Simulation summary

formula & symmetry & system & method & remark & result & expt. \\
\hline
galena (PbS) & - & Ir-for-Pb substitution (Ir_{Pb}), 1 in 16 & revPBE0 & doubtful & theoretical largest E_g near the Fermi energy 0.248 eV; theoretical E_gap (HOMO-LUMO) 0.000 eV; total magnetic moment per cell 0.492 μB; largest local spin magnetic moment μ_spin 0.157 μB & undoped PbS (Fm-3m): band gap 0.41 eV (direct) \\
S3 Se1 W2 & P1, triclinic & P-for-S substitution (P_{S}) (site 2 of 3), 1 in 18 & r²SCAN+rVV10+SOC & - & theoretical largest E_g near the Fermi energy 0.832 eV; theoretical E_gap (HOMO-LUMO) 0.000 eV & - \\
O4 S3 Y4 & Amm2, orthorhombic & - & DD-r²SCANH & - & theoretical largest E_g near the Fermi energy 3.575 eV; theoretical E_gap (HOMO-LUMO) 3.575 eV & - \\
C2 Mg1 & P42/mnm, tetragonal & Ge-for-Mg substitution (Ge_{Mg}), 1 in 16 & DD-PBE0 & - & theoretical largest E_g near the Fermi energy 2.804 eV; theoretical E_gap (HOMO-LUMO) 2.804 eV & - \\
Sr6GeO8 & Fm-3m & - & HSE06 hybrid DFT & - & theoretical largest E_g near the Fermi energy 3.185 eV; theoretical E_gap (HOMO-LUMO) 3.185 eV & - \\
F4 Rb2 V1 & I4/mmm, tetragonal & neutral Rb vacancy (Vac_{Rb}), 28-atom cell & DD-PBE0 & doubtful & theoretical largest E_g near the Fermi energy 1.740 eV & - \\
Ga8PAs7 & Fmm2 & neutral As-on-Ga antisite (site 2 of 4), 32-atom cell & HSE06 hybrid DFT & - & theoretical largest E_g near the Fermi energy 0.555 eV; theoretical E_gap (HOMO-LUMO) 0.555 eV & - \\
Al3 Ga1 Sb4 & Cc, monoclinic & - & HSE06 hybrid DFT & - & theoretical largest E_g near the Fermi energy 1.607 eV; theoretical E_gap (HOMO-LUMO) 1.607 eV & - \\
Mo2 S3 Se1 & R3m, rhombohedral & - & HSE06+D3(BJ) & - & theoretical largest E_g near the Fermi energy 0.598 eV; theoretical E_gap (HOMO-LUMO) 0.598 eV & Mo2 S3 Se1 (alloy, P63/mmc): optical gap 1.79 eV (1 layer, photoluminescence) \\
La3 Nb1 O7 & Cmcm, orthorhombic & - & HSE06 hybrid DFT & - & theoretical largest E_g near the Fermi energy 4.347 eV; theoretical E_gap (HOMO-LUMO) 4.347 eV & La3 Nb1 O7 (phase not stated): band gap 3.9 eV (powder) \\
ilmenite MgTiO3 & - & Ba-for-Mg substitution (Ba_{Mg}), 1 in 14 & PBEsol0 & - & theoretical largest E_g near the Fermi energy 5.821 eV; theoretical E_gap (HOMO-LUMO) 5.821 eV & undoped MgTiO3 (geikielite, R-3): band gap 3.7 eV \\
Ge7 Se3 Sn1 Te5 & Pm, monoclinic & - & HSE06 hybrid DFT & - & theoretical largest E_g near the Fermi energy 0.404 eV; theoretical E_gap (HOMO-LUMO) 0.404 eV & - \\
Ca1 O3 Pd1 & P6322, hexagonal & neutral Pd vacancy (V_{Pd}), 30-atom cell & HSE06 hybrid DFT & - & theoretical largest E_g near the Fermi energy 1.156 eV; theoretical E_gap (HOMO-LUMO) 0.000 eV; total magnetic moment per cell 4 μB; largest local spin magnetic moment μ_spin 0.521 μB & - \\
B1 O5 P1 Sr1 & P31, trigonal & Ge-for-P substitution (Ge_{P}), 1 in 9 & HSE06 hybrid DFT & - & theoretical largest E_g near the Fermi energy 6.375 eV; total magnetic moment per cell 1 μB; largest local spin magnetic moment μ_spin 0.278 μB & - \\
B1 Cu1 S1 Se1 & I212121, orthorhombic & - & HISS & - & theoretical largest E_g near the Fermi energy 2.980 eV; theoretical E_gap (HOMO-LUMO) 2.980 eV & - \\
GeSe2 & Fdd2 & Rh substituting for Ge (site 2 of 2), 1 in 12 & B3LYP & - & theoretical largest E_g near the Fermi energy 1.442 eV; theoretical E_gap (HOMO-LUMO) 1.442 eV; total magnetic moment per cell 1 μB; largest local spin magnetic moment μ_spin 0.416 μB & undoped GeSe2 (amorphous): optical gap 2.18 eV (298 K, Tauc gap) \\
CuAlSnSe4 & Imma & neutral Cu interstitial, 28-atom cell & HSE06 hybrid DFT & - & theoretical largest E_g near the Fermi energy 0.311 eV; theoretical E_gap (HOMO-LUMO) 0.000 eV & undoped CuAlSnSe4 (tetragonal): band gap 1.9 eV \\
As1 In6 P5 & Pm, monoclinic & Sn-for-As substitution (Sn_{As}), 1 in 4 & MGGAC & - & theoretical largest E_g near the Fermi energy 1.115 eV; theoretical E_gap (HOMO-LUMO) 0.000 eV & - \\
Cd2 Mg1 Se1 Te2 & P3m1, trigonal & Sb-for-Te substitution (Sb_{Te}) (site 4 of 4), 1 in 12 & r2SCAN meta-GGA & doubtful: the moment doesn't fit the electron count, so bands are partly filled on this k-mesh & theoretical largest E_g near the Fermi energy 0.660 eV; theoretical E_gap (HOMO-LUMO) 0.000 eV & - \\
Cl2 Nb1 Se2 & P-1, triclinic & W-for-Nb substitution (W_{Nb}), 1 in 6 & r²SCAN+D3(BJ) & - & theoretical largest E_g near the Fermi energy 0.481 eV; theoretical E_gap (HOMO-LUMO) 0.301 eV & - \\
Ba3 O9 Sr1 Ta2 & P-3m1, trigonal & - & HSE06 hybrid DFT & - & theoretical largest E_g near the Fermi energy 4.936 eV; theoretical E_gap (HOMO-LUMO) 4.936 eV & - \\
Sc2Se2Te & Immm & - & MS-PBEl & - & theoretical largest E_g near the Fermi energy 1.034 eV; theoretical E_gap (HOMO-LUMO) 1.034 eV & - \\
Ag2 Cs1 Rb1 Te4 Zr1 & P2, monoclinic & - & HSE06 hybrid DFT & - & theoretical largest E_g near the Fermi energy 2.053 eV; theoretical E_gap (HOMO-LUMO) 2.053 eV & - \\
cubic CdS & F-43m, cubic & I-for-S substitution (I_{S}), 6.25% I & r2SCAN meta-GGA & - & theoretical largest E_g near the Fermi energy 1.486 eV; theoretical E_gap (HOMO-LUMO) 0.000 eV & undoped CdS (cubic, F-43m): band gap 2.5 eV (298 K) \\
scheelite-type BaMoO4 & I41/a & Sb substituting for Mo, 1 in 8 & r2SCAN meta-GGA & - & theoretical largest E_g near the Fermi energy 4.248 eV; theoretical E_gap (HOMO-LUMO) 0.020 eV & undoped BaMoO4 (scheelite, I41/a): optical gap 4.47 eV (powder, ball-milled 30 min at 850 rpm, crystallite size 27 nm, UV-Vis absorption) \\
Sb2 Se2 Te1 & R-3m, rhombohedral & - & r²SCAN+rVV10 & - & theoretical largest E_g near the Fermi energy 0.549 eV; theoretical E_gap (HOMO-LUMO) 0.549 eV & - \\
Cd4 Hg1 S6 Zn1 & P3m1, trigonal & neutral Cd interstitial (Cd_{i}), 36-atom cell & r²SCAN+D3(BJ)-ATM & - & theoretical largest E_g near the Fermi energy 0.953 eV; theoretical E_gap (HOMO-LUMO) 0.953 eV & - \\
Al1 Ga1 N4 Sc2 & P2/m, monoclinic & Sn-for-Al substitution (Sn_{Al}), 1 in 4 & DFT (PBEsol) & - & theoretical largest E_g near the Fermi energy 1.277 eV; theoretical E_gap (HOMO-LUMO) 0.000 eV & - \\
CsAuTe & Pmma & - & evGW0@PBEsol & - & theoretical largest E_g near the Fermi energy 2.013 eV; theoretical E_gap (HOMO-LUMO) 2.013 eV & - \\
Ga1 O4 Ta1 & Cmmm, orthorhombic & S-for-O substitution (S_{O}) (next to 1 Ga and 2 Ta), 1 in 16 & DFT (PBEsol) & - & theoretical largest E_g near the Fermi energy 1.671 eV; theoretical E_gap (HOMO-LUMO) 1.671 eV & undoped Ga1 O4 Ta1 (P2/c): band gap 4.61 eV (powder, diffuse reflectance) \\
Ba1 O5 Si1 Zr1 & C2/c, monoclinic & Sr-for-Ba substitution (Sr_{Ba}), 1 in 4 & r2SCAN meta-GGA & - & theoretical largest E_g near the Fermi energy 4.624 eV; theoretical E_gap (HOMO-LUMO) 4.624 eV & - \\
B5N3PAs & Imm2 & Si substituting for P, 1 in 5 & HSE06 hybrid DFT & doubtful: the k-mesh, or the interpolation on it, may be too coarse & theoretical largest E_g near the Fermi energy 0.673 eV & - \\